{"compound": "alpha-AlNaO₂", "space_group": "R3̄m", "method": "PET-MAD-S 1.6 (machine-learned potential)", "mean atomic volume [Å^3/atom]": 9}
{"compound": "hexagonal Zn₂C", "space_group": "P6₃/mmc", "method": "optB88-vdW", "mean atomic volume [Å^3/atom]": 14}
{"compound": "Pt3GeSi2", "space_group": "Cm", "method": "PET-OMat-S (machine-learned potential)", "shear modulus (VRH average) [GPa]": 22.97, "Young's modulus (Voigt–Reuss–Hill average) [GPa]": 64.93, "Poisson's ratio νH in the Hill approximation": 0.414, "polycrystalline longitudinal sound velocity [km s⁻¹]": 3.623, "isotropic aggregate VS [km s⁻¹]": 1.390, "θD from the mean sound velocity [K]": 183.9}
{"compound": "orthorhombic Si₂CN₄", "space_group": "Aea2", "system": "+0.5% biaxial strain in the (001) plane", "method": "r²SCAN", "min. optical phonon freq. at Γ (imag. as negative) [cm-1]": 108.8, "one-third of the trace of the high-frequency dielectric tensor": 3.346, "mean long-wavelength refractive index": 1.829}
{"compound": "tetragonal PdNiPt₄Fe₆", "space_group": "I4/mmm", "method": "HSE06", "magnetic moment per atom [Bohr magnetons per atom]": 1.9}
{"compound": "NaCl-type InP", "system": "+1% biaxial strain in the (110) plane, other dimensions held", "method": "GFN1-xTB (tight binding)", "remark": "without LO-TO splitting", "highest optical phonon frequency at Γ [cm-1]": 230, "lab value": "unstrained InP (zinc blende, F-43m): highest zone-centre phonon = 302 cm⁻¹ (confocal micro-Raman)"}
{"compound": "rhombohedral HgPbNa₂Cl₆", "space_group": "R3", "system": "+0.75% uniaxial strain along [1-100]", "method": "SOGGA", "one-third of the trace of the high-frequency dielectric tensor": 3.863, "mean long-wavelength refractive index": 1.965}
{"compound": "Cs4SiCN4", "space_group": "C2/m", "method": "PBEsol", "B0 [GPa]": 23}
{"compound": "rhombohedral HgCdSe₂", "space_group": "R3m", "method": "LDA", "remark": "doubtful: it includes the strain energy of another functional's geometry", "E_form [eV per atom]": -0.1}
{"compound": "ZrTiZn2Si4", "space_group": "P4mm", "system": "on the lattice of ZrTiCu2Si4", "method": "BLYP", "density of states within about 0.2 eV of the Fermi energy [states/eV per atom]": 0.367}
{"compound": "hexagonal Cu₃Ru", "space_group": "P6̄m2", "method": "LDA", "E_form [eV per atom]": 0.2}
{"compound": "Bi4SeTe5", "space_group": "R-3m", "system": "-1.6% uniaxial strain along [1-100]", "method": "rVV10", "mean atomic volume [Å^3/atom]": 35}
{"compound": "trigonal Ge₃Si", "space_group": "P3m1", "system": "-1% biaxial strain in the (0001) plane", "method": "PET-OMat-S (machine-learned potential)", "mean atomic volume [Å^3/atom]": 22}
{"compound": "InGa2AlO6", "space_group": "R-3", "system": "-0.75% biaxial strain in the (0001) plane", "method": "HSE06+BSE", "refractive index at λ = 589 nm from the Bethe–Salpeter equation": 1.972}
{"compound": "B2 AlPd", "space_group": "Pm3̄m", "system": "+1.2% biaxial strain in the (001) plane", "method": "r²SCAN", "remark": "doubtful: the k-mesh, or the interpolation on it, may be too coarse", "mean atomic volume [Å^3/atom]": 14}
{"compound": "tetragonal PdNiMo₂Ti₈", "space_group": "I4/mmm", "method": "OFR2", "remark": "doubtful: it includes the strain energy of another functional's geometry", "E_form [eV per atom]": -0.2}